Within DFT (r2SCAN), intermetallic Mg2RhGa in #194 is found to have a density of electronic states g(E) within roughly 0.4 eV on either side of the Fermi level of 0.497 states/eV per atom. Within PET-OMat-S (machine-learned potential), the nickel tin arsenide Ni5SnAs2 in #71 is found to have an average volume per atom of 14 Å3/atom. Mn3Fe8Si5 in Pm-3m was studied in DFT (PBEsol), where its average volume per atom equals 10 Å3/atom. Within DFT (r2SCAN), Se_Zn in anti-bixbyite Zn3N2 (1/24 substitution) (remark: doubtful: a label or description may not fit the structure that was computed) is found to have an average nearest-neighbor distance at the 4-coordinate dopant site of 2.287 Å. Ag2SbTe2Se in #36 was studied in DFT (PBEsol), where its average volume per atom equals 29 Å3/atom. The (101) surface of SrNi4Ga2 in I4/mcm (10.5 Å film) was studied in DFT (r2SCAN), where its density of electronic states g(E) within roughly 0.2 eV on either side of the Fermi level equals 0.722 states/eV per atom. A (111) slab of intermetallic Y2FeGa6 in #225 (4.9 Å thick layer) was studied in DFT (r2SCAN), where its surface energy per unit area equals 1.2 J m⁻². Within PBEsol+DMFT, intermetallic Mn2Fe5Co in #107 is found to have a calculated bandgap energy of 0.0 eV. Within DFT (LDA), neutral He_i in calcium bismuth tin oxide CaBi2SnO6 in #146 (relative to the pure elements, supercell of 40 atoms) (remark: doubtful: it includes the strain energy of another functional's geometry) is found to have a defect formation enthalpy ΔH_f of 0.5 eV. Within DFT (r2SCAN), a (11-20) slab of strontium nickel copper silicide SrNiCuSi in #187 (10.1 Å thick layer) is found to have a work function of 3.3 eV. Within r2SCAN+SOC, a (0001) slab of intermetallic Ir2In3 in #164 (11.0 Å thick layer) is found to have a density of electronic states g(E) within roughly 0.2 eV on either side of the Fermi level of 0.550 states/eV per atom. Within HSEsol, the (10-11) surface of SrRu2O6 in P-31m (13.5 Å film) is found to have a work function of 5.2 eV. A neutral Si-on-Co antisite (next to 3 Ge, 8 Ni and 2 Si) in Co2Ni6SiGe3 in Pm (24-atom cell) was studied in DFT (r2SCAN), where its average displacement of first-nearest-neighbor atoms away from the defect site equals -0.021 Å and its maximum host-atom displacement Δr_max equals 0.373 Å. Within hybrid DFT (HSE06), neutral Pt_Ge (7-fold site) in yttrium platinum aluminum germanide Y2PtAl6Ge4 in #166 (52-atom supercell) is found to have a density of electronic states g(E) within roughly 0.4 eV on either side of the Fermi level of 0.202 states/eV per atom. A (10-10) slab of magnesium yttrium copper silicide Mg3Y3CuSi2 in #189 (6.2 Å thick layer) was studied in DFT (r2SCAN), where its density of electronic states g(E) within roughly 0.2 eV on either side of the Fermi level equals 0.539 states/eV per atom. Within DFT (r2SCAN), the potassium sodium thallium oxide KNaTl2O2 in #8 is found to have a formation energy from the elements of -1.1 eV/atom. Pd_Cu (next to 8 Cu and 4 Pt) in intermetallic Pt2AuCu5 in #139 (1/20 substitution) was studied in DFT (r2SCAN), where its density of electronic states g(E) within roughly 0.4 eV on either side of the Fermi level equals 0.423 states/eV per atom. Within hybrid DFT (HSE06), the (11-20) surface of GdPtP in P-6m2 (6.2 Å film) is found to have a density of electronic states g(E) within roughly 0.2 eV on either side of the Fermi level of 0.253 states/eV per atom, a spin polarisation near the Fermi level of 17.09 % and a largest on-site spin moment of 7.103 Bohr magnetons. Within hybrid DFT (HSE06), a (010) slab of strontium platinum indium antimonide SrPt2InSb in #11 (4.5 Å thick layer) is found to have a calculated bandgap energy of 0.0 eV. Within DFT (r2SCAN), a (010) slab of niobium cobalt silicide Nb2CoSi2 in #12 (3.7 Å thick layer) is found to have a calculated bandgap energy of 0.0 eV. Within r2SCAN+SOC, intermetallic Ba2MgGa4Al3 in #115 is found to have a density of electronic states g(E) within roughly 0.4 eV on either side of the Fermi level of 0.291 states/eV per atom. Within DFT (r2SCAN), Co6Ga2Al4ZnIn in #12 is found to have an average volume per atom of 13 Å3/atom. Within DFT (PBEsol), the palladium germanide Pd7Ge in #225 is found to have a density of electronic states g(E) within roughly 0.4 eV on either side of the Fermi level of 1.115 states/eV per atom. Within DFT (r2SCAN), a (110) slab of lanthanum copper fluoride LaCu2F6 in #12 (11.1 Å thick layer) is found to have a work function of 4.7 eV. Neutral V_Na (2-fold site) in rubidium sodium arsenide RbNa5As2 in #71 (32-atom supercell) was studied in DFT (r2SCAN) (remark: doubtful), where its total spin moment per cell equals 1 Bohr magnetons. Within DFT (LDA), a (110) slab of zirconium platinum silicide Zr2Pt3Si4 in #64 (10.1 Å thick layer) (remark: doubtful: it includes the strain energy of another functional's geometry) is found to have a surface energy per unit area of 1.9 J m⁻². Within DFT (r2SCAN), the strontium calcium tin oxide SrCa3Sn2O8 in #38 is found to have a formation energy from the elements of -2.6 eV/atom. A (110) slab of cesium potassium rhodium chloride Cs2KRhCl6 in #225 (7.4 Å thick layer) was studied in hybrid DFT (HSE06), where its calculated bandgap energy equals 3.4 eV. CaY2TiP4 in P2/m was studied in GAM, where its density of electronic states g(E) within roughly 0.4 eV on either side of the Fermi level equals 0.226 states/eV per atom. Within Hartree-Fock, P_N in LaZrNO2 in #62 (1/8 substitution) (remark: doubtful: the cell isn't fully relaxed) is found to have a calculated width of the largest electronic gap close to E_F of 9.020 eV and a calculated HOMO-LUMO energy gap ΔE_HL of 9.020 eV. As measured, undoped LaZrNO2 (Pnma) has a band gap of 2.8 eV. Within hybrid DFT (HSE06), Ru2Pd2SbAs in #115 is found to have a compression modulus of 184 GPa. Within hybrid DFT (HSE06), the chromium nickel nitride CrNiN2 in #122 (remark: doubtful) is found to have a calculated bandgap energy of 0.0 eV.